Simulation summary

We ran r2SCAN on ZrTi2W (space group P4/mmm) (remark: doubtful: two programs disagree under PBEsol) and found that its RI at 589 nm is 3.087.

We ran LDA on W5Mo7 (space group P2/m) (remark: doubtful) and found that its RI at 589 nm is 4.123.

We ran PBEsol on V3B2 (space group P4/mbm) (+1.6% biaxial strain in the (001) plane, other dimensions held) and found that its RI at 589 nm is 3.575.

We ran r2SCAN on Ag6Si2O7 (space group P2/c) and found that its RI at 589 nm is 2.460, its RI at 193 nm is 1.886 and its imaginary refractive index (193 nm) is 0.929.

When Ta3W2Mo3 (space group Pmmm) is calculated with PBEsol (remark: doubtful: two programs disagree under PBEsol), the RI at 589 nm is 2.996, the imaginary refractive index (589 nm) is 3.113 and the imaginary refractive index (193 nm) is 3.031.

When In5Bi3S3 (space group Pmm2) is calculated with AK13 (remark: doubtful), the RI at 589 nm is 3.425.

When ordered Nb0.8Ta0.2W (space group P4/mmm) is calculated with r2SCAN (remark: doubtful: two programs disagree under PBEsol), the RI at 589 nm is 2.884 and the imaginary refractive index (589 nm) is 3.188.

When MoTe2 (space group P-6m2) (at 2 GPa) is calculated with GW (G0W0 from PBEsol) (remark: doubtful), the RI at 589 nm is 4.590. When MoTe2 (2H, P63/mmc) at ambient pressure is measured, the refractive index is 3.3 (at 1550 nm, along c, spectroscopic ellipsometry).

When Au6Al (space group R-3) (at 10 GPa) is calculated with r2SCAN (remark: doubtful), the RI at 589 nm is 0.900.

We ran r2SCAN on Ti2Fe2In (space group P4/mbm) (remark: doubtful) and found that its RI at 589 nm is 3.256, its RI at 193 nm is 1.320 and its imaginary refractive index (193 nm) is 2.329.

When PbGe2Si5 (space group Pmm2) (at 8 GPa) is calculated with PBEsol (remark: doubtful), the RI at 589 nm is 5.074 and the imaginary refractive index (589 nm) is 0.754.

When Fe4Co3PtB4 (space group Amm2) is calculated with PBEsol, the RI at 589 nm is 3.218 and the RI at 193 nm is 1.657.